Simulation summary

* AgHf3C2 (P63/mmc, no. 194), He_i: r²SCAN E_bind (single He interstitial) -1.71 eV, volume change on inserting one He atom 7.4 Å³, change in total magnetic moment of the cell on adding one He atom -0.56 μ_B
* Be3AlN3 (R-3): r²SCAN total magnetic moment per atom 0.00 μ_B/atom
* ordered SrHf0.5Ti0.5O3 (P21/c, no. 14): r²SCAN volume per atom 12.8 A^3/atom
* (1 1 1) Rb3AsSe4 surface (Pnma, no. 62): r²SCAN surface energy 0.20 J/m²
* Li2MgCdAl2P4 (I-4): r²SCAN calculated electronic band gap 1.89 eV
* TaAl2Se4 (P-3m1, no. 164): r2SCAN+rVV10 ΔH_f -0.70 eV per atom
* CoTc3Th2Si4 (Ccce, no. 68): r²SCAN total magnetic moment per atom 0.00 μ_B/atom
* KCuIn2S4 (R3m): HSE calculated electronic band gap 1.32 eV
* HoLiTe2 (R-3m, no. 166): r²SCAN shear modulus μ 21 GPa, Young modulus 53 GPa
* NiCaSi (Pnma, no. 62): r²SCAN volume per atom 16.9 A^3/atom
* InMn2N (R-3m, no. 166): r²SCAN largest site-resolved magnetic moment 3.45 μ_B, magnetic polarization J 0.00 T, magnitude of the spin polarisation P at the Fermi energy 0.00 %, lowest energy among non-FM spin configurations, referenced to FM -292 meV per magnetic atom
* Ru5Nd2B4 (Fmmm, no. 69): r²SCAN incompressibility 190 GPa
* AcSi (Cmcm): r²SCAN ΔH_f -0.65 eV per atom
* K2Sn2O3 (Pmmn): r2SCAN+rVV10 shear modulus μ 22 GPa, Young modulus 54 GPa
* Al7Cu16Y6 (Fm-3m, no. 225): r²SCAN mass per unit volume 6.25 g/cm3, energy above the lowest-energy combination of other phases -4 meV/atom, cohesion energy 4.26 eV per atom, Fermi-level density of states 0.43 per eV per atom
* Co15Fe8Ti8 (F-43m, no. 216): r²SCAN mass per unit volume 7.31 g/cm3, energy above the lowest-energy combination of other phases 53 meV/atom, cohesion energy 4.96 eV per atom, Fermi-level density of states 0.50 per eV per atom
* Ni2CsSi2 (I4/mmm, no. 139): r²SCAN volume per atom 22.2 A^3/atom
* Hf15ReC16 (Im-3m): r²SCAN total magnetic moment per atom 0.00 μ_B/atom
* Ta5C4N (R-3m): r²SCAN volume per atom 11.0 A^3/atom
* Mg2PN3 (Cc), (010) surface: r²SCAN (remark: on (010), next to Mg and N) r2SCAN activation energy for dissociation of adsorbed H2 0.34 eV, r2SCAN activation energy for H2 dissociation from the gas phase 0.17 eV, r²SCAN co-adsorption energy of adjacent H2 fragments 0.10 eV, energy of the H2 dissociation transition state with the r2SCAN functional 0.17 eV
* GaZnLiSi3S3 (C2/m, no. 12): r2SCAN+rVV10 volume per atom 19.9 A^3/atom
* (2 1 0) CsCl-type RhMg surface: r²SCAN surface energy 1.86 J/m²
* Ti9SnS16 (P-3m1), (0001) surface: r²SCAN surface energy 0.11 J/m²
* (0 1 0) NiLa2C surface (Cmcm, no. 63): PET-MAD non-dissociative CH4 adsorption energy for structures optimised and evaluated with a machine-learning interatomic potential -0.18 eV
* Re3InN6 (P-62m, no. 189): r²SCAN volume per atom 11.9 A^3/atom
* NiPt6Zn2 (I4/mmm): r²SCAN ΔH_f -0.33 eV per atom
* AgSbTe2 (R3m): r2SCAN+rVV10 incompressibility 48 GPa; vs expt.: AgSbTe2 (Fm-3m): bulk modulus = 45 GPa
* LaGdO3 (lanthanum gadolinium oxide) (Pnma, no. 62), site: Gd: PBEsol ΔSCF, scaled to measurement estimated position of the lowest-energy 4f–5d absorption of trivalent cerium 2.71 eV
* ErPdAs (F-43m): r²SCAN (remark: 4f levels left out) calculated electronic band gap 0.27 eV
* InIrCa4 (F-43m, no. 216): r²SCAN shear modulus μ 15 GPa, Young modulus 41 GPa
* Na2SiH6 (P42/mnm): r²SCAN total magnetic moment per atom 0.00 μ_B/atom
* Mn13PbSeS13 (R3, no. 146): HSE largest site-resolved magnetic moment 4.45 μ_B, magnetic polarization J 0.00 T, lowest energy among non-FM spin configurations, referenced to FM -59.4 meV per magnetic atom